First-principles data

With HSE06, we obtain for CdZn5SSe5 in Cm a theoretical direct band gap of 2.389 eV.
Calculations on Pb5SSe4 in R3m (cell parameters taken from Hg5SSe4) with PBEsol (remark: doubtful: the gap is so narrow that the bands may be crossed or inverted) yield a theoretical direct band gap of 0.332 eV.
With DD-RSH-CAM, we obtain for BiHAt2 in P63/mmc a theoretical direct band gap of 1.384 eV.
Calculations on BiGa2Al3As6 in P3m1 with HSE06 yield a theoretical direct band gap of 1.070 eV and a direction-averaged hole mass mh (harmonic mean) of 0.616 m_0.
With r2SCAN, we obtain for CaSbNO2 in Ima2 (cell parameters taken from SrSbNO2) a theoretical direct band gap of 1.131 eV.
Calculations on AgCNS in C2/c (at 4 GPa) with MN15 yield a theoretical direct band gap of 5.258 eV.
With HSE03, we obtain for Pb3ZnSTe2Se in Pm (uniaxial [001] strain of -1.2%) a theoretical direct band gap of 1.107 eV.
With HSE06, we obtain for AgCuIn2Te4 in I-42m a theoretical direct band gap of 0.709 eV.
With HSE06, we obtain for YNbSe4 in C2/c ((010) biaxial strain, ε = -1%) a theoretical direct band gap of 0.625 eV, an E_strain of 2.026 meV/atom and a mean in-plane stress (negative in compression) of -1.328 GPa.
With HSE06, we obtain for SnSe2O6 in P21/c (-2.4% biaxial strain in the (100) plane) a theoretical direct band gap of 5.312 eV, an E_strain of 3.041 meV/atom and a mean in-plane stress (negative in compression) of -1.335 GPa.
Experimentally, unstrained HgSe (F-43m) has a band gap of 0.0 eV (zero-gap material). With MS0, we obtain for mercury(II) selenide (HgSe) in Pnma ((100) biaxial strain, ε = -0.75%) a theoretical direct band gap of 0.308 eV.
In the lab, unstrained GeO2 (rutile, P42/mnm) shows an optical gap of 5.35 eV (direct-allowed transition). With HISS, we obtain for α-cristobalite germanium(IV) oxide in P41212 (+2.25% [100] uniaxial strain, lateral dimensions fixed) a theoretical direct band gap of 6.801 eV, an E_strain of 1.139 meV/atom and a tension-positive uniaxial stress of 1.046 GPa.
Calculations on orthorhombic calcium zirconium trioxide with GW (G0W0@r2SCAN) yield a theoretical direct band gap of 5.867 eV.
With HSE06, we obtain for Rb2Te5 in C2/m (cell parameters taken from Cs2Te5) a theoretical direct band gap of 1.362 eV.
Calculations on lithium niobite (LiNbO2) in P63/mmc with r2SCANh yield a theoretical direct band gap of 2.388 eV.
With B3PW91, we obtain for GeZr2TiO8 in Cmm2 (on the lattice of HfZr2TiO8) a theoretical direct band gap of 3.952 eV.
With optB88-vdW, we obtain for ZrSn2S4Se2 in P3m1 (uniaxial [11-20] strain of -3%) a theoretical direct band gap of 0.913 eV.
With MN12-SX, we obtain for Cs2PbI4 in C2/m a theoretical direct band gap of 3.419 eV.
With PBEsol, we obtain for Pb2ZnO3 in Immm a theoretical direct band gap of 0.694 eV.
With MS2, we obtain for LiIrSe2 in P-3m1 a theoretical direct band gap of 1.104 eV.
Measurements on unstrained C (diamond, Fd-3m) find a smallest direct gap of 7.3 eV (Γ25'v to Γ15c). With HSE06, we obtain for C in Fd-3m (+1.12% shear strain between [001] and [110]) a theoretical direct band gap of 6.851 eV, an E_strain of 1.327 meV/atom and a shear stress σs of 6.811 GPa.
Calculations on Na2MgHgF6 in R3 with optB86b-vdW yield a theoretical direct band gap of 3.097 eV.
With HSE06, we obtain for Sr4As2BrI in R-3m a theoretical direct band gap of 2.247 eV.
Measurements on BAs (F-43m) find a smallest direct gap of 4.12 eV (298 K, ellipsometry). With r2SCAN+rVV10, we obtain for cubic boron monoarsenide a theoretical direct band gap of 3.436 eV.
Calculations on Li2ClI in I-42d ((001) biaxial strain, ε = -3%) with evGW0@PBEsol yield a theoretical direct band gap of 6.914 eV.
With HSE06, we obtain for FrLuS2 in P63/mmc (cell parameters taken from FrLuSe2) a theoretical direct band gap of 2.883 eV.
With LAK, we obtain for RbLiZnO2 in P3m1 a theoretical direct band gap of 2.416 eV.
As measured, unstrained Ga2SeTe2 (defect zincblende, vacancies without long-range order, F-43m) has a band gap of 1.27 eV (optical transmission and reflectance). With LDA, we obtain for Ga2SeTe2 in Cc ((010) biaxial strain, ε = -1%) a theoretical direct band gap of 1.019 eV.
Calculations on GaAl2B2As5 in R3m with HSE06 yield a theoretical direct band gap of 0.996 eV.
Calculations on Pb3Sc4O9 in R-3 (cell parameters taken from Ba3Sc4O9) with GW (G0W0@HSE06) yield a theoretical direct band gap of 3.529 eV.
In the lab, unstrained MgSiAs2 (I-42d) shows a band gap of 1.83 eV. With HSE06, we obtain for chalcopyrite magnesium silicon arsenide in I-42d ((110) biaxial strain, ε∥ = -3%, ε⊥ = 0) a theoretical direct band gap of 1.625 eV.
With HSE06, we obtain for BeZnS2 in Pmn21 a theoretical direct band gap of 3.909 eV.